Computed values

Task: estimate the revTPSS result for TlReS4 in I41/amd, no. 141.
Answer: theoretical minimum direct band gap 1.141 eV

Q: What does vdW-DF-C09 give for Cd3SSe2 in Cm, no. 8 ([001] axis strained uniaxially by -1%)?
A: The electron effective mass m* is 0.08 mₑ.

Q: What does DFT (PBE) give for Re4S5Se3 in Cm, no. 8 (remark: doubtful: it includes the strain energy of another functional's geometry)?
A: The formation energy per atom is -0.4 eV/atom.

Q: What does r2SCAN meta-GGA give for W6C5 in C2/m, no. 12?
A: The V/N is 11 Å3/atom.

Task: estimate the r2SCAN meta-GGA result for rhodium aluminide (RhAl) in R-3m, no. 166.
Answer: V/N 14 Å3/atom

Task: estimate the AM05 result for VPO3 in R3m, no. 160 (remark: not the ground state).
Answer: V/N 12 Å3/atom

Q: What does DFT (PBEsol) give for Bi2O2Te in I4/mmm?
A: The density of electronic states g(E) within roughly 0.2 eV on either side of the Fermi level is 0.045 states/eV per atom.

Q: What does TPSS give for PtReSe4 in P3m1, no. 156?
A: The density of electronic states g(E) within roughly 0.2 eV on either side of the Fermi level is 0.526 states/eV per atom, the DOS spin polarization near EF is 79.61 % and the maximum site-projected spin moment is 0.870 μ_B.

Task: estimate the SevenNet-0 (machine-learned potential) result for Ga3AlP2Sb2 in Pmm2, no. 25.
Answer: lowest Γ-point phonon frequency excluding acoustic modes (imaginary reported as negative) 46.92 1/cm

Q: What does MACE-MPA-0+D3(BJ) (machine-learned potential) give for MgCdZn2Se4 in Pm?
A: The formation energy per atom is -0.8 eV/atom.

Q: What does r2SCAN meta-GGA give for BaAl2HfO6 in P4/mmm, no. 123 (remark: doubtful)?
A: The hole eff. mass (directional harmonic avg.) is 2.205 mₑ.

Task: estimate the MACE-MPA-0 (machine-learned potential) result for CrFeCoNi in Pmm2, no. 25 (remark: without LO-TO splitting).
Answer: maximum zone-center phonon frequency (no LO-TO splitting) 238 1/cm

Q: What does DFT (PBE) give for LiGeNbO5 in Pnma, no. 62 ([100] axis strained uniaxially by -0.5%) (remark: doubtful)?
A: The hole eff. mass (directional harmonic avg.) is 2.563 mₑ.

Q: What does SevenNet-l3i5 (machine-learned potential) give for Pd3Ir2NiSi3 in Pm, no. 6?
A: The K0 is 204 GPa.

Q: What does DFT (PBE) give for Ti2NiCu in P21/m, no. 11?
A: The theoretical energy gap is 0.0 eV.

Task: estimate the DFT (PBE) result for thortveitite-type magnesium diarsenate in C2/m, no. 12 (biaxially strained by +3% in the (010) plane).
Answer: theoretical energy gap 3.0 eV

Task: estimate the r2SCAN meta-GGA result for Pb2ZrSnO6 in Amm2, no. 38 (ε_biax = -3% in the (100) plane, all other strains zero).
Answer: mean distance to the closest neighbouring atom 2.085 Å, min. O–1NN distance 1.978 Å and longest O bond length in the first coordination shell 2.091 Å

Q: What does PET-OMAD-S+D3(BJ) (machine-learned potential) give for Ga2TeSe in R3m, no. 160?
A: The lowest Γ-point phonon frequency excluding acoustic modes (imaginary reported as negative) is 49.68 1/cm.

Task: estimate the DFT (PBE) result for Hf4PtZn in C2/m.
Answer: formation energy per atom -0.5 eV/atom

Task: estimate the DFT (PBE) result for Cu2NiTi3S8 in R-3m, no. 166 (biaxially strained by -1.6% in the (0001) plane).
Answer: magnetic moment per atom 0.1 μ_B/atom

Task: estimate the DFT (PBEsol) result for a 2D slab of Pt2SeTe (remark: doubtful).
Answer: work function Φ 4.4 eV

Q: What does DFT (PBE) give for ScAl3O6 in Pm?
A: The electron effective mass m* is 0.55 mₑ.

Experiment gives Si0.5Ge0.5 (diamond-type random alloy, Fd-3m) a highest zone-centre phonon of 490 cm⁻¹ (film, 300 K, Raman scattering).
Task: estimate the WC result for SiGe in I-4m2, no. 119 ([110] axis strained uniaxially by +3%) (remark: without LO-TO splitting).
Answer: maximum zone-center phonon frequency (no LO-TO splitting) 463 1/cm

Task: estimate the DFT (PBEsol) result for Hg2STe in P3m1.
Answer: modulus of rigidity (Hill average) 13.71 GPa, Young's modulus (Voigt–Reuss–Hill average) 37.54 GPa, C11 66.40 GPa, C12 40.74 GPa, C13 34.28 GPa and C33 77.46 GPa